{"formula": "ordered In0.5GaAl0.5O3", "sg": "R3, No. 146", "xc": "DFT (LDA)", "lattice constant a [Å]": 5.016, "lattice constant c [Å]": 13.43}
{"formula": "ZnMg6O7", "sg": "R-3m, No. 166", "xc": "DFT-PBEsol", "lattice constant a [Å]": 2.985, "lattice constant c [Å]": 51.11}
{"formula": "MgAu", "case": "thin (110)-oriented layer, ~9 Å thick", "xc": "DFT-PBEsol", "lattice constant a [Å]": 3.256, "lattice constant b [Å]": 4.605, "mean distance to the nearest neighbour [Å]": 2.784, "height between the outermost atoms [Å]": 6.997}
{"formula": "MoP2", "sg": "C2/m, No. 12", "xc": "DFT-PBE", "lattice constant a [Å]": 8.508, "lattice constant b [Å]": 3.164, "lattice constant c [Å]": 7.509, "density [g/cm³]": 5.943, "mean distance to the nearest neighbour [Å]": 2.399, "β of the conventional cell [°]": 119.2, "experiment": "c = 7.472 Å (X-ray diffraction, on the paper's own axes)"}
{"formula": "In3SrNaP4", "sg": "P-43m, No. 215", "case": "mercury-on-sodium substitution, 1 out of 4", "xc": "DFT-PBE", "lattice constant a [Å]": 6.374, "mean distance from the doped site to its 4 nearest neighbours [Å]": 2.576, "change in volume per atom [%]": 1.399}
{"formula": "TiSi", "sg": "Cmmm", "xc": "DFT-PBEsol", "lattice constant a [Å]": 3.616, "lattice constant b [Å]": 4.127, "lattice constant c [Å]": 3.786}
{"formula": "InN", "xc": "DFT-PBE", "lattice constant a [Å]": 3.575, "lattice constant c [Å]": 5.778, "density [g/cm³]": 6.690, "mean distance to the nearest neighbour [Å]": 2.180, "shortest distance between two atoms [Å]": 2.180, "experiment": "a = 3.533, c = 5.693 Å (300 K), density = 6.88 g/cm³ (wurtzite, 300 K)"}
{"formula": "In3AlN4", "sg": "P3m1", "xc": "DFT-PBEsol", "lattice constant a [Å]": 3.425, "lattice constant c [Å]": 11.19, "density [g/cm³]": 6.244, "mean distance to the nearest neighbour [Å]": 2.051, "shortest distance between two atoms [Å]": 1.870}
{"formula": "tetragonal CdCu2GeSe4", "case": "arsenic-on-selenium substitution, As doping level: 6.25%", "xc": "DFT-r2SCAN", "lattice constant a [Å]": 5.760, "lattice constant c [Å]": 11.14, "mean distance from the doped site to its 4 nearest neighbours [Å]": 2.420, "change in volume per atom [%]": -0.103}
{"formula": "GeSi3", "sg": "R3m", "case": "P substituting for Si (next to 3 Ge and 1 Si), under +4.5% of biaxial strain in the (0001) plane ({111} on the underlying cubic axes), 1 in 21", "xc": "DFT-PBE", "lattice constant a [Å]": 4.096, "lattice constant c [Å]": 18.72, "mean distance from the doped site to its 4 nearest neighbours [Å]": 2.464, "change in volume per atom [%]": -0.860}
{"formula": "ordered In0.5Ga0.5S", "sg": "P6_3mc, No. 186", "xc": "PBE+D3(BJ)", "lattice constant a [Å]": 3.721, "lattice constant c [Å]": 15.87}
{"formula": "ordered YCI0.5Br0.5", "sg": "Cm, No. 8", "xc": "PBE+D3(BJ)", "lattice constant a [Å]": 7.079, "lattice constant b [Å]": 3.805, "lattice constant c [Å]": 10.12, "density [g/cm³]": 4.996, "mean distance to the nearest neighbour [Å]": 2.210, "β of the conventional cell [°]": 94.38}
{"formula": "ordered AlSeCl0.5Br0.5", "sg": "Pmm2, No. 25", "case": "(001) biaxial strain ε_∥ = -1.2%, ordered-cell indexing", "xc": "PBE+D3(BJ)", "lattice constant a [Å]": 3.487, "lattice constant b [Å]": 5.110, "lattice constant c [Å]": 7.486}
{"formula": "TiSnS4", "sg": "P-3m1", "case": "Bi substituting for S (next to 3 Ti), under -1.2% of biaxial strain in the (0001) plane, 1 in 16", "xc": "PBE+D3(BJ)", "lattice constant a [Å]": 3.488, "lattice constant c [Å]": 11.61, "mean distance from the doped site to its 3 nearest neighbours [Å]": 2.989, "change in volume per atom [%]": 1.486}
{"formula": "AlZrHf", "sg": "Ima2, No. 46", "case": "tungsten-on-zirconium substitution, W doping level: 25%", "xc": "DFT (LDA)", "lattice constant a [Å]": 5.208, "lattice constant b [Å]": 6.553, "lattice constant c [Å]": 6.546, "mean distance from the doped site to its 15 nearest neighbours [Å]": 3.137, "change in volume per atom [%]": -3.996}
{"formula": "GeSi2N4", "sg": "P2_1/m, No. 11", "case": "selenium-on-nitrogen substitution (site 3 of 4), 1 out of 16", "xc": "DFT-PBEsol", "lattice constant a [Å]": 7.645, "lattice constant b [Å]": 2.963, "lattice constant c [Å]": 7.980, "mean distance from the doped site to its 3 nearest neighbours [Å]": 2.407, "change in volume per atom [%]": 1.773}
{"formula": "Na3N", "sg": "P6/mmm, No. 191", "case": "oxygen-on-nitrogen substitution, O doping level: 12.5%", "xc": "DFT-r2SCAN", "lattice constant a [Å]": 4.390, "lattice constant c [Å]": 4.727, "mean distance from the doped site to its 8 nearest neighbours [Å]": 2.506, "change in volume per atom [%]": -0.471}
{"formula": "SnSi3O8", "sg": "Immm", "xc": "DFT-PBE", "lattice constant a [Å]": 5.681, "lattice constant b [Å]": 6.118, "lattice constant c [Å]": 6.330, "density [g/cm³]": 4.996, "mean distance to the nearest neighbour [Å]": 1.812, "mean distance from Si to its 4 nearest neighbours [Å]": 1.796}
{"formula": "Pb3Se2Te", "sg": "C2/m", "case": "As substituting for Se (site 2 of 2), 25% As", "xc": "DFT (LDA)", "lattice constant a [Å]": 18.90, "lattice constant b [Å]": 4.311, "lattice constant c [Å]": 8.638, "mean distance from the doped site to its 6 nearest neighbours [Å]": 2.945, "change in volume per atom [%]": -1.948}
{"formula": "ordered Mg0.6Zn0.4O", "sg": "I4/mmm, No. 139", "case": "indium-on-zinc substitution, In doping level: 25%", "xc": "DFT-r2SCAN", "lattice constant a [Å]": 2.959, "lattice constant c [Å]": 23.77, "mean distance from the doped site to its 6 nearest neighbours [Å]": 2.391, "change in volume per atom [%]": 9.841}
{"formula": "ordered Ba0.5Sr0.5TiO3", "sg": "Pmm2, No. 25", "case": "fluorine-on-oxygen substitution (site 2 of 4), F doping level: 16.7%", "xc": "DFT-PBEsol", "lattice constant a [Å]": 4.007, "lattice constant b [Å]": 7.879, "lattice constant c [Å]": 3.938, "mean distance from the doped site to its 2 nearest neighbours [Å]": 2.004, "change in volume per atom [%]": 1.793}
{"formula": "NbHfCN", "sg": "R3m, No. 160", "case": "titanium-on-hafnium substitution, 1 out of 7", "xc": "DFT (LDA)", "lattice constant a [Å]": 3.132, "lattice constant c [Å]": 15.46, "mean distance from the doped site to its 6 nearest neighbours [Å]": 2.193, "change in volume per atom [%]": -1.177}
{"formula": "MgZn3S3Te", "sg": "P3m1", "case": "P substituting for Te, 1 in 4", "xc": "DFT-PBEsol", "lattice constant a [Å]": 3.912, "lattice constant c [Å]": 12.98, "mean distance from the doped site to its 4 nearest neighbours [Å]": 2.293, "change in volume per atom [%]": -2.786}
{"formula": "CrO3", "sg": "Ama2", "case": "N substituting for O (site 1 of 3), 4.17% N", "xc": "PBE+D3(BJ)", "lattice constant a [Å]": 5.767, "lattice constant b [Å]": 8.464, "lattice constant c [Å]": 4.741, "mean distance from the doped site to its nearest neighbour [Å]": 1.618, "change in volume per atom [%]": -0.748}